First-principles data

We ran vdW-DF3-opt1 on Ca2Si in Fm-3m (remark: without LO-TO splitting) and found that its maximum zone-center phonon frequency (no LO-TO splitting) is 226 cm-1.

We ran r2SCAN on Ba2LaTaO6 in C2/m (-1% biaxial strain in the (001) plane) (remark: without LO-TO splitting) and found that its maximum zone-center phonon frequency (no LO-TO splitting) is 790 cm-1.

When CrAg3Te4 in P-43m is calculated with LDA (remark: without LO-TO splitting), the maximum zone-center phonon frequency (no LO-TO splitting) is 235 cm-1.

We ran PET-OMat-S (machine-learned potential) on WMoSi2 in P21/m (remark: without LO-TO splitting) and found that its maximum zone-center phonon frequency (no LO-TO splitting) is 457 cm-1.

When InGeS3 in P-31m is calculated with rVV10 (remark: without LO-TO splitting), the maximum zone-center phonon frequency (no LO-TO splitting) is 362 cm-1.

We ran rVV10 on Bi3InS6 in R3m (ε_biax = +1.5% in the (0001) plane) (remark: without LO-TO splitting) and found that its maximum zone-center phonon frequency (no LO-TO splitting) is 250 cm-1.

We ran r2SCAN on Ag2InBS4 in I-4 (ε_biax = +1% in the (001) plane) (remark: without LO-TO splitting) and found that its maximum zone-center phonon frequency (no LO-TO splitting) is 594 cm-1.

We ran PBEsol on Ga2GeTe in I-42d (at a pressure of 4 GPa) (remark: without LO-TO splitting) and found that its maximum zone-center phonon frequency (no LO-TO splitting) is 310 cm-1.

We ran r2SCAN on Cr3N2 in R-3m (remark: without LO-TO splitting) and found that its maximum zone-center phonon frequency (no LO-TO splitting) is 631 cm-1.

Experimentally, unstrained V2O5 (Pmmn) has a highest zone-centre phonon of 992 cm⁻¹ (Raman spectroscopy). We ran r2SCAN on α-vanadium pentoxide in Pmmn (ε_biax = +3% in the (100) plane) (remark: without LO-TO splitting) and found that its maximum zone-center phonon frequency (no LO-TO splitting) is 1059 cm-1.

When TiV2Ga3 in Cmmm ([010] axis strained uniaxially by -1.2%) is calculated with r2SCAN (remark: without LO-TO splitting), the maximum zone-center phonon frequency (no LO-TO splitting) is 315 cm-1.

When La3YO in Pm-3m is calculated with r2SCAN (remark: without LO-TO splitting), the maximum zone-center phonon frequency (no LO-TO splitting) is 262 cm-1.

We ran PET-MAD-S 1.6 (machine-learned potential) on Pb3CdSe2Te2 in R3m (remark: without LO-TO splitting) and found that its maximum zone-center phonon frequency (no LO-TO splitting) is 171 cm-1.

We ran MACE-MPA-0 (machine-learned potential) on MgNiPtZn in F-43m (remark: without LO-TO splitting) and found that its maximum zone-center phonon frequency (no LO-TO splitting) is 300 cm-1.

When Hg3Ag in Cmmm is calculated with HISS (remark: without LO-TO splitting), the maximum zone-center phonon frequency (no LO-TO splitting) is 123 cm-1.

When ZnSnO3 in C2/m is calculated with r²SCAN+rVV10 (remark: without LO-TO splitting), the maximum zone-center phonon frequency (no LO-TO splitting) is 685 cm-1.

We ran PET-MAD-S 1.6 (machine-learned potential) on AgCd2Ga in R3m (remark: without LO-TO splitting) and found that its maximum zone-center phonon frequency (no LO-TO splitting) is 157 cm-1.

We ran r2SCAN on α′-Ag3In in Pm-3m ([001], [110] shear strain component = +3.38%) (remark: without LO-TO splitting) and found that its maximum zone-center phonon frequency (no LO-TO splitting) is 151 cm-1.

We ran PET-OMat-S (machine-learned potential) on AgZnInS3 in Cm (remark: without LO-TO splitting) and found that its maximum zone-center phonon frequency (no LO-TO splitting) is 328 cm-1.

When Zn2C in P63/mmc (lattice parameters set to Al2C values) is calculated with HISS (remark: without LO-TO splitting), the maximum zone-center phonon frequency (no LO-TO splitting) is 583 cm-1.

In experiments on unstrained Te (P3221), the highest zone-centre phonon is 141 cm⁻¹ (Raman at room temperature). We ran r2SCAN on tellurium in P3121 (+1% [0001] uniaxial strain, lateral dimensions fixed) (remark: without LO-TO splitting) and found that its maximum zone-center phonon frequency (no LO-TO splitting) is 142 cm-1.

When CuZnHgBO4 in I-4 is calculated with MACE-MPA-0 (machine-learned potential) (remark: without LO-TO splitting), the maximum zone-center phonon frequency (no LO-TO splitting) is 799 cm-1.

Measurements on unstrained InSe (gamma (layered), R3m) find a highest zone-centre phonon of 227 cm⁻¹ (Raman). When B1 indium monoselenide ([001] axis strained uniaxially by +1%) is calculated with r2SCAN (remark: without LO-TO splitting), the maximum zone-center phonon frequency (no LO-TO splitting) is 98 cm-1.

We ran PBEsol on BaPtBiO6 in P312 ([11-20] axis strained uniaxially by +1%) (remark: without LO-TO splitting) and found that its maximum zone-center phonon frequency (no LO-TO splitting) is 629 cm-1.

We ran r²SCAN+D3(BJ)-ATM on Al4GaN5 in Immm (remark: without LO-TO splitting) and found that its maximum zone-center phonon frequency (no LO-TO splitting) is 807 cm-1.

When BaYTe2 in R-3m is calculated with PBEsol (remark: without LO-TO splitting), the maximum zone-center phonon frequency (no LO-TO splitting) is 161 cm-1.

When ScZnGaO4 in Imma is calculated with PBEsol (remark: without LO-TO splitting), the maximum zone-center phonon frequency (no LO-TO splitting) is 653 cm-1.

We ran EAM (force field) on Ta2Pd in P4/nmm ([001], [100] shear strain component = +1.5%) (remark: without LO-TO splitting) and found that its maximum zone-center phonon frequency (no LO-TO splitting) is 163 cm-1.

We ran PBEsol on MgBeZn4S6 in P3m1 (remark: without LO-TO splitting) and found that its maximum zone-center phonon frequency (no LO-TO splitting) is 601 cm-1.

When CSi3 in C2/m is calculated with GFN1-xTB (tight binding) (remark: without LO-TO splitting), the maximum zone-center phonon frequency (no LO-TO splitting) is 684 cm-1.

We ran BEEF-vdW on Ga2TeSe in R-3m (remark: without LO-TO splitting) and found that its maximum zone-center phonon frequency (no LO-TO splitting) is 151 cm-1.

When ScAu4 in I4/m is calculated with PBEsol (remark: without LO-TO splitting), the maximum zone-center phonon frequency (no LO-TO splitting) is 221 cm-1.